## SrZn13 in Fm-3c, ε_biax = -2% in the (001) plane
DFT-PBEsol results
volume: 15.0 A^3/atom
experimental value: unstrained SrZn13 (Fm-3c): volume = 16.37 Å³/atom (diffraction)

## Al2CoCu in Cmmm
LAK results
remark: doubtful: it includes the strain energy of another functional's geometry
heat of formation: -0.05 eV atom⁻¹

## O4Ru in C2/c, ε_biax = +1.5% in the (100) plane
PET-MAD-S 1.6+D3(BJ) (machine-learned potential) results
volume: 15.4 A^3/atom

## Ag7Li in Fm-3m
GFN1-xTB (tight binding) results
volume: 18.4 A^3/atom

## HfN6Ti3Zr2 in Cm, ε_biax = +3% in the (001) plane
LDA (VWN) results
average DOS within approximately ±0.4 eV of the Fermi level: 0.411 states/eV per atom

## Ge3N8SiSn2 in Cm
DFT-PBEsol results
computed direct band gap: 1.142 eV

## C in Fd-3m
DFT-HSE06 results
computed direct band gap: 7.107 eV
experimental value: smallest direct gap = 7.3 eV (diamond, Γ25'v to Γ15c)

## Al2SSe in P3m1, 0% unlike-species pairs, P3m1 ordering
r²SCAN+D3(BJ) results
E − E(P-6m2 order, 33% unlike pairs): -0.028 meV per atom

## NiRu in P4/mmm
DFT-PBE results
average DOS within approximately ±0.2 eV of the Fermi level: 1.444 states/eV per atom
mean Fermi speed: 3.532 10⁵ m/s

## NaCl-type InP
GFN1-xTB (tight binding) results
remark: without LO-TO splitting
top zone-centre optical mode: 237 cm^-1
experimental value: InP (zinc blende (B3), F-43m): highest zone-centre phonon = 306.9 cm⁻¹ (confocal micro-Raman)

## AsNbSbTa in Imm2
PET-OMAD-S (machine-learned potential) results
K0: 155 GPa

## CuTaS3 in Pnma, -2% biaxial strain in the (001) plane
r²SCAN0 results
remark: doubtful: the step to a band edge, which was taken from another method's bands, may not hold here
computed bandgap: 1.82 eV
experimental value: unstrained CuTaS3 (Pnma): band gap = 1.24 eV (photoluminescence)

## CGaMo2 MAX phase
PET-OMat-S (machine-learned potential) results
volume: 13.5 A^3/atom

## TaNbP2 in Imm2, -1% biaxial strain in the (001) plane
DFT-PBE results
volume: 15.8 A^3/atom

## BrIPb in P4/nmm
DFT-PBE results
unit cell dimension a: 5.463 angstrom
cell length c: 7.668 angstrom
crystal density: 6.009 g/cm³
average nearest-neighbour interatomic distance: 3.316 angstrom

## Na2Pd3Se4 in Fddd
DFT-PBEsol results
crystal density: 5.727 g/cm³
average nearest-neighbour interatomic distance: 2.594 angstrom
unit cell dimension a: 6.556 angstrom
b-axis lattice constant: 10.14 angstrom
cell length c: 23.77 angstrom
average distance from the Na site to its 17 nearest neighbors: 3.543 angstrom